DFT results

Compound  Symmetry  Case  lab value  Functional  Remark  Calculated VBM–CBM gap [eV]
ordered NbAs0.5P0.5 (010) surface  Imm2, no. 44  3.4 Å thick  -  PBE  doubtful: the gap is so narrow that the bands may be crossed or inverted  0.05
AuCuSn2  -  (10-10)-oriented slab, approximately 8 Å thick, with Ag on the outermost Sn sites  -  PW91  -  0.00
ordered ZnS0.5Te0.5  R3m, no. 160  -  ZnS0.5Te0.5 (alloy): band gap = 2.36 eV  HSE06@PBE  -  1.14
Hf3ZrSeS3Te4  Cm  -  -  LDA  -  0.00
SnSSe  Pm, no. 6  ultrathin sheet, 2-layer slab  SnSSe (alloy, P-3m1): band gap = 1.59 eV (nanostructure, diffuse reflectance)  r2SCAN+D3(BJ)  -  1.11
LiNbO3 (001) surface  C2/c, no. 15  4.9 Å thick  bulk LiNbO3 (R3c): optical gap = 3.85 eV (single crystal, congruent composition, absorption edge at 322 nm)  PBEsol  -  2.93
ordered Zn0.5Cd0.5Te  P-4m2, no. 115  -  -  HSE06@PBE  -  1.75
Hg2AsI  R3m  (11-20) surface, 8.9 Å film  -  LDA  -  1.07
Sc2InN3  Immm, no. 71  -  -  PBE  -  1.12
HfNCl  Pmmn  sheet, 1 layer  bulk HfNCl (β, R-3m): band gap = 3.5 eV (indirect, approximate)  HSE03  -  3.06
NaBiTi2O6  C2/m, no. 12  -  Na0.5Bi0.5TiO3 (alloy, R3c): optical gap = 3.03 eV (ceramic, direct-gap Tauc extrapolation, UV-visible Tauc plot)  PBEsol+U  -  3.11
SnHfO4 (100) surface  Cmmm, no. 65  10.2 Å thick  -  HSE06@PBE  -  2.86
Mg3P2 (11-20) surface  P-3m1, no. 164  10.3 Å thick  bulk Mg3P2 (Ia-3): band gap = 1.6 eV (approximate value)  HSEsol  -  1.47
IrSbS  Pmn21, no. 31  -  -  PBE  -  0.42
LuScGeSiO7  P1, no. 1  -  -  r2SCAN  -  5.17
zinc-blende ZnS  F-43m  (110) surface, 5.7 Å film  bulk ZnS (zinc blende, F-43m): band gap = 3.7 eV  PBE0@PBE  -  4.15